Calculated properties

Task: estimate the vdW-DF2 result for rhombohedral AlInO3 [R3m, rhombohedral].
Answer: G_VRH 82.56 GPa, isotropic Young's modulus in the Voigt–Reuss–Hill (VRH) scheme 210.8 GPa, elastic constant C11 256.7 GPa, elastic constant C12 114.2 GPa and elastic constant C13 100.2 GPa

Q: What does GLLB-SC give for cubic rubidium lead trichloride (pressure: 2 GPa)?
A: The theoretical band gap is 2.99 eV.

Q: What does HSE06@PBE give for orthorhombic TaYBa2F12 [C222, orthorhombic] (uniaxial strain ε = +2% along [010])?
A: The theoretical band gap is 7.32 eV.

Task: estimate the EAM (force field) result for CoAgCu3 [I4mm].
Answer: G_VRH 35.08 GPa, isotropic Young's modulus in the Voigt–Reuss–Hill (VRH) scheme 95.56 GPa, elastic constant C11 164.6 GPa, elastic constant C12 64.49 GPa, elastic constant C13 108.5 GPa and elastic constant C33 159.9 GPa

Q: What does DFT (PBEsol) give for MnP-type NiSi [Pnma] (+2% uniaxial strain along [001], other dimensions held)?
A: The theoretical band gap is 0.00 eV.
In experiments on unstrained NiSi (Pnma), the band gap is 0 eV (a metal, no gap).

Q: What does DFT (PBEsol) give for hexagonal tungsten dinitride [P63/mmc, hexagonal]?
A: The frequency of the lowest Γ-point optical mode (negative values denote imaginary frequencies) is 122.6 cm^-1.

Task: estimate the DFT (r2SCAN) result for tetragonal GeSi3 [P-4m2, tetragonal] (under biaxial strain of +2.4% in the (100) plane) (remark: without LO-TO splitting).
Answer: maximum zone-center phonon frequency (no LO-TO splitting) 481 cm^-1
In experiments on Si0.75Ge0.25 (diamond-type random alloy, Fd-3m), the highest zone-centre phonon is 502 cm⁻¹ (film, 300 K, Raman scattering).

Task: estimate the MACE-MPA-0 (machine-learned potential) result for tetragonal lithium metaniobate [P4mm, tetragonal].
Answer: volume 13.4 Å3/atom
As measured, LiNbO3 (R3c) has a volume of 10.55 Å³/atom (diffraction).

Q: What does DFT (LDA) give for rhombohedral AlY2ScO6 [R3, rhombohedral]?
A: The theoretical lowest direct bandgap is 4.460 eV.

Q: What does PET-OMAD-S+D3(BJ) (machine-learned potential) give for orthorhombic Sn2PbBaO6 [Amm2, orthorhombic] ((001) biaxial strain, ε∥ = +1%, ε⊥ = 0)?
A: The strain energy is 2.986 meV atom⁻¹ and the average in-plane stress (σxx + σyy)/2 (tensile > 0) is 3.415 GPa.

Task: estimate the HSE06@PBE result for orthorhombic Al2Ga2Bi2S9 [Pbam, orthorhombic].
Answer: theoretical band gap 2.23 eV

Task: estimate the DFT (LDA) result for orthorhombic ReWSn2S8 [Pmm2, orthorhombic] (remark: doubtful: the cells may differ in a second way, such as a distortion that only some of them made, so their differences needn't come from the stated change).
Answer: DOS near EF (about ±0.4 eV) 0.347 states/eV per atom

Task: estimate the AM05 result for InPS4 [I-4] (+3% uniaxial strain along [001]).
Answer: theoretical band gap 2.37 eV
When unstrained InPS4 (I-4) is measured, the band gap is 3.44 eV.

Q: What does WC give for monoclinic Al6As5Sb [Cm, monoclinic]?
A: The volume is 24.1 Å3/atom.

Q: What does DFT (PBEsol) give for Pd2LiAg3H4 [Amm2]?
A: The E_f is -0.08 eV per atom.

Q: What does GFN1-xTB (tight binding) give for rock-salt InN [Fm-3m]?
A: The bulk modulus B0 is 124 GPa.
Experimentally, it has a bulk modulus of 163 GPa (rock-salt, high-pressure phase, zero-pressure value, energy-dispersive XRD).